Computed values

HSE06@PBE predicts that a neutral Te-on-Mg antisite in Mg3TeO6 (R-3) (40-atom cell) has a computed largest eigenvalue gap in the neighborhood of the Fermi level of 2.309 eV and a computed HOMO-LUMO energy gap ΔE$_{HL}$ of 1.701 eV. GFN1-xTB (tight binding) predicts that S$_{Se}$ (next to 3 Ti) in titanium platinum selenide (TiPtSe$_{4}$) (P$\bar{3}$m1, no. 164) (site fraction 1/16) (remark: doubtful: it relaxed to a cell whose proportions differ from the given one's by over 8%) has a density of states within about 0.4 eV of the Fermi energy of 0.902 states/eV per atom. r²SCAN predicts that the (100) surface of Sc3In2N5 (C2/m) (9.2 Å film) has a surface formation energy of 2.61 J/m². MACE-MPA-0 (machine-learned potential) predicts that the ordered In$_{0.6}$Ga$_{0.2}$Al$_{0.2}$As (11$\bar{2}$0) surface (R3m, no. 160) (thickness t = 8.4 Å) has a surface formation energy of 0.46 J/m². GGA-PBE gives the B$_{2}$NAs (010) surface (Cm, no. 8) (thickness t = 8.4 Å) an average nearest-neighbor distance of 1.617 Å, an extent of the slab's atomic coordinates along the surface normal of 7.773 Å and a min. internuclear distance of 1.436 Å. PBEsol+D3 gives ordered GaTe$_{0.5}$Se$_{0.5}$ (P$\bar{3}$m1, no. 164) a computed minimum direct band gap of 0.357 eV. When GaTe0.5Se0.5 (alloy, monoclinic, C2/m) is measured, the band gap is 1.8 eV (nanostructure, photoluminescence). DFT-LDA gives the In$_{2}$Al$_{2}$N$_{3}$As (010) surface (Cm, no. 8) (thickness t = 7.0 Å) (remark: doubtful: it includes the strain energy of another functional's geometry) a surface formation energy of 1.00 J/m². revPBE gives VTaC2 (P-6) a ΔH$_{f}$ of -0.06 eV per atom. PBE+D3 predicts that the rock-salt InN (110) surface (Fm$\bar{3}$m, no. 225) (thickness t = 9.9 Å) has a vacuum work function of 4.20 eV. optB88-vdW predicts that neutral Va$_{Hf}$ in HfZrCN (R3m, no. 160) (supercell of 28 atoms) has a density of states within about 0.4 eV of the Fermi energy of 0.170 states/eV per atom. GGA-PBEsol gives Ta$_{Sc}$ in intermetallic NaMg$_{4}$Sc (F$\bar{4}$3m, no. 216) (site fraction 1/4) a lattice parameter a of 8.309 Å, a mean dopant-site bond length (CN = 16) of 3.401 Å and a ΔV$_{atom}$/V$_{atom}$ of -3.194 %. DFT-LDA predicts that the intermetallic TiCoNi$_{2}$Al$_{2}$ (010) surface (Amm2, no. 38) (thickness t = 8.1 Å) has a vacuum work function of 4.76 eV.